{"compound": "A15 Nb3Ir", "method": "SOGGA", "V/N [Å³ per atom]": 16.5, "measured": "volume 16.92 Å³/atom (diffraction)"}
{"compound": "trigonal Au4Ga3Bi3", "space_group": "P3m1, #156", "method": "MS-PBEl", "density of electronic states g(E) within roughly 0.2 eV on either side of the Fermi level [states/eV per atom]": 0.398}
{"compound": "orthorhombic MgFeIr", "space_group": "Imma, #74", "system": "↑↓↑↓ spin order", "method": "LDA", "magnetization M [Bohr magnetons per atom]": 0.00}
{"compound": "monoclinic Ba4Sr3MgGe4", "space_group": "Pm, #6", "method": "GW (G₀W₀@r2SCAN)", "calculated minimum direct band gap [eV]": 0.470}
{"compound": "CoPd2PtTe6", "space_group": "R-3", "method": "HISS", "V/N [Å³ per atom]": 22.8}
{"compound": "tetragonal Rb2SBr4", "space_group": "I4/mmm, #139", "method": "evGW@r2SCAN", "calculated band-gap energy [eV]": 5.12}
{"compound": "tetragonal ordered Sr2Zn0.5Cd0.5Si2OS6", "space_group": "P-4, #81", "system": "uniaxial [100] strain of +1%", "method": "HSE06", "V/N [Å³ per atom]": 23.2}
{"compound": "orthorhombic ScAuGa", "space_group": "Imm2, #44", "method": "PET-OMAD-S (machine-learned potential)", "remark": "without LO-TO splitting", "top zone-centre optical mode [1/cm]": 252}
{"compound": "monoclinic C2H4N4", "space_group": "P2_1/c, #14", "system": "0.5 GPa", "method": "HSE06+D3(BJ)", "V/N [Å³ per atom]": 10.1, "measured": "C2H4N4 (P21/c) at ambient pressure: volume 10.23 Å³/atom (200 K, diffraction)"}
{"compound": "V5RuGe2", "space_group": "P-4m2", "system": "-0.8% uniaxial strain along [100]", "method": "r²SCAN", "density of electronic states g(E) within roughly 0.2 eV on either side of the Fermi level [states/eV per atom]": 0.516, "E_strain [meV per atom]": 0.888, "uniaxial tensile stress (negative in compression) [GPa]": -2.727}
{"compound": "rhombohedral TiAlO3", "space_group": "R-3, #148", "method": "r2SCAN-L", "density of electronic states g(E) within roughly 0.2 eV on either side of the Fermi level [states/eV per atom]": 0.406, "spin polarisation in the vicinity of the Fermi level [%]": 100, "max. atomic spin moment ms [μ_B]": 0.851}
{"compound": "triclinic Cu3Te6BrCl2", "space_group": "P1, #1", "method": "PBEsol", "calculated band-gap energy [eV]": 0.00}
{"compound": "orthorhombic EuCa2Sn4", "space_group": "Immm, #71", "method": "BEEF-vdW", "density of electronic states g(E) within roughly 0.2 eV on either side of the Fermi level [states/eV per atom]": 0.546, "spin polarisation in the vicinity of the Fermi level [%]": 18.41, "max. atomic spin moment ms [μ_B]": 6.672}
{"compound": "trigonal ordered In0.25Ga0.75TlSe2", "space_group": "P3m1, #156", "method": "r2SCAN+D3(BJ)", "V/N [Å³ per atom]": 28.1}
{"compound": "hexagonal AgZn5", "space_group": "P-62m, #189", "method": "HSE12s", "V/N [Å³ per atom]": 15.4}
{"compound": "cubic ZrRuCoAl", "space_group": "F-43m, #216", "system": "at the lattice parameters of ZrRuCoGa", "method": "PBEsol", "density of electronic states g(E) within roughly 0.2 eV on either side of the Fermi level [states/eV per atom]": 0.162, "average band velocity magnitude at EF [10⁵ m/s]": 3.441, "modulus of rigidity (Hill average) [GPa]": 98.74, "Young's modulus E in the Hill approximation [GPa]": 253.9, "elastic tensor component C11 [GPa]": 336.1, "elastic tensor component C12 [GPa]": 127.9}
{"compound": "trigonal Li9Mg2CdO3", "space_group": "P-3m1, #164", "method": "MACE-MPA-0 (machine-learned potential)", "V/N [Å³ per atom]": 13.6}
{"compound": "trigonal PtCo4Pd", "space_group": "P3m1, #156", "method": "PET-OMat-S (machine-learned potential)", "remark": "without LO-TO splitting", "top zone-centre optical mode [1/cm]": 281}
{"compound": "trigonal Pt2ZnIn2", "space_group": "P-3m1, #164", "system": "8 GPa", "method": "r²SCAN", "density of electronic states g(E) within roughly 0.2 eV on either side of the Fermi level [states/eV per atom]": 0.264, "modulus of rigidity (Hill average) [GPa]": 54.28, "Young's modulus E in the Hill approximation [GPa]": 147.5, "elastic tensor component C11 [GPa]": 227.2, "elastic tensor component C12 [GPa]": 149.9, "elastic tensor component C13 [GPa]": 129.6}
{"compound": "Cd4SeSTe2", "space_group": "I-4", "method": "PBEsol", "formation energy per atom [eV atom⁻¹]": -0.47}
{"compound": "Li2PbF6", "space_group": "P321", "method": "PBEsol", "calculated minimum direct band gap [eV]": 3.420}
{"compound": "rhombohedral Ag3Cu3Sn2", "space_group": "R3m, #160", "system": "6 GPa", "method": "PBEsol", "density of electronic states g(E) within roughly 0.2 eV on either side of the Fermi level [states/eV per atom]": 0.212}
{"compound": "hexagonal SrHgAs", "space_group": "P-6m2, #187", "method": "PET-OMAD-S (machine-learned potential)", "formation energy per atom [eV atom⁻¹]": -0.64}
{"compound": "tetragonal MnFe5Al6", "space_group": "P4/mmm, #123", "system": "applied [110]–[001] shear of +2.25%", "method": "LDA", "magnetization M [Bohr magnetons per atom]": 0.40}